Pt3Li3As2 (No. 63) was studied in r²SCAN, where its K_0 equals 95 GPa.
Interstitial C in Fe21Al2B6 (Fm-3m) was studied in r²SCAN, where its interstitial carbon binding energy equals -1.27 eV, its volume change on inserting one C atom equals 3.4 Å³ and its change in total magnetic moment of the cell on adding one C atom equals 0.28 Bohr magnetons.
Ti13Pb3 (Pmm2) was studied in r²SCAN, where its average volume per atom equals 18.5 A^3/atom.
Within r²SCAN, AcSi2 (103) (No. 141) is found to have a WF of 3.84 eV.
Within r2SCAN for the defects, against the other code's G0W0 band edges, thortveitite-type indium disilicate is found to have a p-type limit of E_F − E_V(G0W0) of 2.22 eV and an n-type dopability limit E_C − E_F (E_C from one-shot GW) of -0.52 eV.
Within r²SCAN, GaV6Si (No. 200) is found to have a formation enthalpy of -0.37 eV per atom.
PtZr4Si (No. 124) was studied in r²SCAN, where its ΔE for the lowest-energy site swap of two unlike atoms equals 0.19 eV.
Al6HfLi (No. 123) was studied in r²SCAN, where its formation enthalpy equals -0.25 eV per atom.
Within r²SCAN, Ir2Mn (No. 8) is found to have a ΔE for the lowest-energy site swap of two unlike atoms of 0.21 eV.
Within r²SCAN, Nb2HfC2 (No. 71) is found to have a formation enthalpy of -0.74 eV per atom.
Within r²SCAN, SrSc2O4 (Pnma) is found to have a mass per unit volume of 4.60 g/cm^3, a signed distance to the hull of all other phases (positive above) of -41 meV atom⁻¹ and a cohesive energy per atom of 6.67 eV per atom. Experiment gives it a density of 4.59 g/cm³.
Zn4MgTe5 (312) (No. 82) (atoms: as cut) was studied in band alignment in G0W0 (on r2SCAN's bands), where its G₀W₀ ionisation potential (IP) equals 5.98 eV and its electron affinity χ at the G_0W_0 level equals 3.14 eV.
Within r²SCAN, GaZrRh2 (114) (No. 139) is found to have a γ_surf of 2.02 J/m².
Mo2Ca3O7 (100) (No. 9) was studied in r2SCAN+U (remark: with the H2O split), where its H2O adsorption energy (ΔE_ads) at a cationic metal or metalloid center equals -1.57 eV and its ΔΔE_ads(H2O − NH3) at a metal/metalloid ion site equals -0.79 eV.
monoclinic niobium ditelluride was studied in rev-vdW-DF2, where its average volume per atom equals 26.2 A^3/atom. Experiment gives NbTe2 (C2/m) a volume of 26.20 Å³/atom (diffraction).
MgCd4Se5 (I-4) was studied in G0W0@r2SCAN (with r2SCAN's spin-orbit coupling added), where its calculated spin-orbit-corrected G0W0 minimum direct gap equals 2.13 eV and its calculated minimum direct gap minus fundamental gap from G0W0 with spin-orbit coupling equals 0.00 eV.